Simulation summary

cubic Nb6BiSb (space group Pm-3, #200) by r²SCAN → shear modulus G 80 GPa, elastic modulus 208 GPa
hexagonal YHg2 (space group P6/mmm, #191) by r²SCAN → shear modulus G 35 GPa, elastic modulus 90 GPa
hexagonal NbMoN2 (space group P-6m2, #187) by r²SCAN → shear modulus G 197 GPa, elastic modulus 497 GPa
hexagonal MnCuP (space group P-62m, #189) by r²SCAN → shear modulus G 41 GPa, elastic modulus 109 GPa
trigonal MgScZrN3 (space group P3m1, #156) by r²SCAN → shear modulus G 132 GPa, elastic modulus 322 GPa
monoclinic Co2O(AsO4) (space group C2/c, #15) by r2SCAN+U → shear modulus G 64 GPa, elastic modulus 164 GPa
rhombohedral Ni3Fe2GeO8 (space group R-3m, #166) by r2SCAN+U → shear modulus G 78 GPa, elastic modulus 207 GPa
FeWO4Cl (space group P4/nmm) by r2SCAN+U+rVV10 → shear modulus G 18 GPa, elastic modulus 49 GPa
Li2Mg9Ni4HfO16 (space group I4/mmm) by r²SCAN → shear modulus G 112.5 GPa, elastic modulus 275 GPa
tetragonal BaLaFe4As4 (space group P4/mmm, #123) by r²SCAN → shear modulus G 37 GPa, elastic modulus 95 GPa
cubic LiHg4SbTe3 (space group P-43m, #215) by r2SCAN+rVV10 → shear modulus G 13 GPa, elastic modulus 36 GPa
rhombohedral V4TcO8 (space group R3m, #160) by r²SCAN → shear modulus G 69 GPa, elastic modulus 181 GPa
Ti3Mo2C3N2 (space group R-3m) by r²SCAN → shear modulus G 221 GPa, elastic modulus 538 GPa
monoclinic Sr7Cu4Tc6O21 (space group P2/c, #13) by r2SCAN+U → shear modulus G 59 GPa, elastic modulus 156 GPa
trigonal MoMn3Ga2C2 (space group P3m1, #156) by r²SCAN → shear modulus G 95 GPa, elastic modulus 238 GPa
Nb2AlC MAX phase by r²SCAN → shear modulus G 120 GPa, elastic modulus 296 GPa [expt.: shear modulus = 117 GPa (polycrystal, ultrasonic speeds of sound), Young's modulus = 294 GPa (polycrystal)]